cubic RbTaF6 [Fm-3m], [111] axis strained uniaxially by +2% | r²SCANh | calculated smallest direct gap 8.288 eV
half-Heusler LiAlSi | B3LYP | calculated smallest direct gap 2.839 eV
tetragonal HgF [I4/mmm] | v2-sregTM | calculated smallest direct gap 2.626 eV
chalcostibite CuSbS2, [100] axis strained uniaxially by +3.6% | HSE06 | calculated smallest direct gap 1.681 eV | energy relative to the unstrained cell 7.118 meV/atom | uniaxial stress, positive in tension 2.930 GPa [measured: unstrained CuSbS2 (Pnma): smallest direct gap = 1.45 eV (powder, diffuse reflectance)]